First-principles data

We ran r²SCAN on Sr2MnFeO6 [P4/mmm] and found that its net magnetic moment μ is 0.7 μ_B/atom.
When MnFeCo₃Ni₃ [P4̄m2, no. 115] (under 6 GPa pressure) is calculated with MEAM (force field), the V/N is 11 Å3/atom.
We ran PBEsol on NiTe [P6₃/mmc, no. 194] (constrained to the PdTe lattice) and found that its net magnetic moment μ is 0.0 μ_B/atom.
We ran PBE+D3(BJ) on ordered Hf₀.₅Zr₀.₅Cl₄ [P2, no. 3] ((001) biaxial strain, ε = -1.5%) (remark: doubtful) and found that its electron effective mass m* is 4.83 m0.
We ran PBEsol on ordered Ba₀.₅Ca₀.₅ZrO₃ [Pmm2, no. 25] and found that its bulk elastic modulus is 141 GPa.
When ordered Zr₀.₂₅Ti₀.₇₅GeSi [C2, no. 5] (uniaxial strain ε = -0.5% along [001]) is calculated with r²SCAN, the d_max from Ti to its first coordination shell is 3.327 angstrom and the mean lateral strain ε_lat is 0.124 %.
When wurtzite ZnO [P63mc] (+3% biaxial strain in the (11-20) plane) is calculated with PET-OMAD-S (machine-learned potential), the V/N is 12 Å3/atom. Experimentally, unstrained ZnO (P63mc) has a volume of 11.90 Å³/atom (293 K, diffraction).
When CoTi [Pm3̄m, no. 221] is calculated with WC, the DOS near EF (about ±0.2 eV) is 1.089 states/eV per atom, the average band velocity magnitude at EF is 3.198 10⁵ m/s, the spin polarization near EF is 13.38 % and the maximum atom-resolved spin moment is 0.688 Bohr magnetons.